At the GFN1-xTB (tight binding) level, Bi2Se3 [Cm] shows a compression modulus of 42 GPa. In the lab, Bi2Se3 (rhombohedral tetradymite, R-3m) shows a bulk modulus of 53 GPa (300 K, high-pressure powder XRD).
According to MACE-MPA-0 (machine-learned potential), Cs4Ta3BiO12 [Im-3m] has a compression modulus of 93 GPa.
According to DFT-PBEsol, tetragonal CaRhCoP2 [I-4m2] has a compression modulus of 130 GPa.
According to PET-OMAD-S (machine-learned potential), trigonal ordered Ba0.5Sr0.5PtGa [P-3m1] has a compression modulus of 59 GPa.
According to HSE03, tetragonal Rh2NiInC [P4/mmm] has a compression modulus of 227 GPa.
At the DFT-PBEsol level, cubic MgYCu2 [Fm-3m] shows a compression modulus of 78 GPa.
According to DFT-PBEsol, Na3Sr3Sb2Bi [P-62m] has a compression modulus of 30 GPa.
At the MACE-MPA-0 (machine-learned potential) level, orthorhombic Ag21AlSn2 [Immm] shows a compression modulus of 75 GPa.